DFT results

Crystal  Symmetry  Case  measured  Functional  Remark  Calculated Eg (direct) [eV]
TlCl  Pm-3m  on the r2SCAN+rVV10 structure  smallest direct gap 3.41 eV (CsCl structure, 4.2 K, X6+ to X6-)  G0W0 from r2SCAN  -  3.70
GdCOB  No. 8  -  -  r2SCAN0  -  7.27
kalininite (zinc thiochromite)  -  -  -  r2SCAN meta-GGA  -  1.09
wurtzite-stannite Cu2CdSiS4  -  based on the r2SCAN crystal structure  band gap 2.45 eV (orthorhombic)  DD-r2SCANH with spin-orbit coupling  -  2.51
calcium iodide  No. 164  -  -  r2SCANh  -  5.46
Ag2In2GeSe6  Cc  on the r2SCAN+rVV10 structure  band gap 1.62 eV (100 K, optical absorption edge)  PBEsol-1/2  -  1.57
tetragonal lithium lutetium fluoride  -  -  band gap 10.4 eV (scheelite, single crystal)  HSEsol  -  10.06
Sr2SnS3F2  Pnma  on the r2SCAN structure  -  G0W0 from r2SCAN  -  3.94
InVO4  Cmcm  -  -  rVV10  -  2.88
ruthenium titanium germanide Ru2TiGe  No. 225  -  -  HSE06 hybrid DFT  -  0.93
cesium yttrium mercury selenide CsYHgSe3  No. 63  -  band gap 2.54 eV (orthorhombic, single crystal, (001) face, measured on (001) crystal face)  HSE06+D3  -  2.41
Rh2O3  R-3c  on the r2SCAN structure  Rh2O3 (III, Pbca): band gap 1.2 eV  r2SCANh  -  2.19
zinc telluride  -  at the r2SCAN+rVV10 geometry  band gap 2.25 eV (cubic, 300 K)  DD-RSH-CAM with spin-orbit coupling  -  2.50
tetrahydroxydiboron  No. 14  -  -  GGA-PBE  it relaxed far from the starting structure  4.82
monoclinic chromium(III) chloride  -  -  optical gap 3.1 eV (monoclinic layered, optical transmission)  PBE+D3  D3 may have made this false  1.73
CeRu4P12  Im-3  -  band gap 0.08 eV (filled skutterudite, NMR)  B3LYP  -  0.64